{"compound": "Mn2FeAl4Si2", "space_group": "I4/mmm", "method": "r2SCAN meta-GGA", "density [g/cm³]": 5.03, "energy above competing phases [meV/atom]": 3, "cohesive energy [eV/atom]": 4.17}
{"compound": "Sr2In2S3", "space_group": "I213", "method": "r²SCAN+rVV10", "formation energy [eV/atom]": -1.5}
{"compound": "SmCoGe2", "space_group": "Cmcm", "method": "r2SCAN meta-GGA", "formation energy [eV/atom]": -0.6}
{"compound": "gahnite (ZnAl2O4)", "system": "(100) surface plane", "method": "r2SCAN meta-GGA", "ionization energy [eV]": 6.1}
{"compound": "NiAsSe", "space_group": "Pmn2_1", "method": "r²SCAN+rVV10", "formation energy [eV/atom]": -0.3}
{"compound": "K2Na4Sr12O15", "space_group": "P-3m1", "method": "HSE06 hybrid DFT", "theoretical least direct gap [eV]": 2.09}
{"compound": "SrFe2As2", "space_group": "I4/mmm", "method": "r2SCAN meta-GGA", "bulk modulus [GPa]": 61, "experimental value": "bulk modulus = 63.63 GPa (powder, 295 K, synchrotron X-ray diffraction in helium)"}
{"compound": "CuCdGaS3", "space_group": "I-42d", "method": "r2SCAN meta-GGA", "bulk modulus [GPa]": 75}
{"compound": "BaAl3Si", "space_group": "P4/mmm", "method": "r2SCAN meta-GGA", "shear modulus [GPa]": 27, "Young's modulus [GPa]": 69}
{"compound": "Mg2GaGe2P5", "space_group": "C222_1", "method": "HSE06 hybrid DFT", "theoretical band gap [eV]": 2.1}
{"compound": "Ta2S", "space_group": "P4/ncc", "method": "r²SCAN+rVV10", "volume [Å³/atom]": 18, "experimental value": "Ta2S (Pbcm): volume = 17.35 Å³/atom (diffraction)"}
{"compound": "TiV47Ga15BC16", "space_group": "Pmm2", "system": "no spin", "method": "r2SCAN meta-GGA", "volume [Å³/atom]": 12}
{"compound": "Gd3O4", "space_group": "P-3m1", "system": "(01-12) surface plane", "method": "r2SCAN meta-GGA", "surface energy [J/m2]": 1.0}
{"compound": "Ge3Sb2O9", "space_group": "P63/m", "method": "HSEsol", "theoretical band gap [eV]": 4.6}
{"compound": "K3BiO3", "space_group": "I-43m", "method": "HSE06 hybrid DFT", "volume [Å³/atom]": 22}
{"compound": "Ba26TmO26N", "space_group": "Fm-3m", "method": "r²SCAN0", "density [g/cm³]": 6.19, "energy above competing phases [meV/atom]": 25}
{"compound": "Li2Al2W3TeO16", "space_group": "P1", "method": "r2SCAN meta-GGA", "electronic permittivity by r2SCAN": 4.20}
{"compound": "NiBeP", "space_group": "F-43m", "method": "r2SCAN meta-GGA", "formation energy [eV/atom]": -0.4}
{"compound": "Pr7BiO8I8", "space_group": "P4mm", "method": "r2SCAN meta-GGA", "volume [Å³/atom]": 27}
{"compound": "Nb6AlBi", "space_group": "P4/mmm", "method": "DFT (PBEsol)", "density [g/cm³]": 8.61, "states at Fermi level [per eV per atom]": 0.67}
{"compound": "CsKAgSeCl", "space_group": "Cmc2_1", "method": "a fit to the RPA's screening (on r²SCAN's bands)", "inverse range of the screening [Å⁻¹]": 1.15}
{"compound": "Y3SbS6", "space_group": "R-3", "method": "r²SCAN+rVV10", "net magnetic moment [μB/atom]": 0.0}
{"compound": "InSbO4", "space_group": "I4_1md", "system": "point defect Zn_In", "method": "derived from HSE06, and from the study of a defect (r²SCAN+rVV10, against HSE06's band edges)", "distance of the dopant's acceptor level from the nearer band edge [eV]": 1.08}
{"compound": "W8Fe2Al", "space_group": "Cmmm", "method": "r2SCAN meta-GGA", "remark": "the magnetic order is undecided", "net magnetic moment [μB/atom]": 0.0}
{"compound": "LiIn2Ga2As3Se2", "space_group": "I-4m2", "method": "r²SCAN+rVV10", "net magnetic moment [μB/atom]": 0.0}
{"compound": "Hf10Ta2Be4HgSi8Te4", "space_group": "C2/m", "method": "r²SCAN+rVV10", "Young's modulus [GPa]": 104}
{"compound": "chalcopyrite AgGaSe2", "method": "r²SCAN+rVV10", "density [g/cm³]": 5.69, "energy above competing phases [meV/atom]": -28, "cohesive energy [eV/atom]": 3.42, "experimental value": "density = 5.71 g/cm³ (single crystal), cohesive energy = 3.651 eV per atom (mass spectrometry)"}
{"compound": "Ti3Os2SnO", "space_group": "Fd-3m", "system": "(111) surface", "method": "r2SCAN meta-GGA", "surface energy [J/m2]": 1.7}
{"compound": "Te15SeO48", "space_group": "R-3", "method": "r²SCANh", "volume [Å³/atom]": 11}
{"compound": "La2BiO2", "space_group": "Cmce", "system": "(312) surface plane", "method": "r2SCAN meta-GGA", "ionization energy [eV]": 3.1}
{"compound": "Ba2Si3O8", "space_group": "P2_1/c", "method": "r2SCAN meta-GGA", "formation energy [eV/atom]": -3.1, "experimental value": "formation enthalpy = -1000.2 kcal/mol (298 K)"}
{"compound": "Ni3Ge2Sb", "space_group": "Cmcm", "method": "r2SCAN meta-GGA", "net magnetic moment [μB/atom]": 0.0}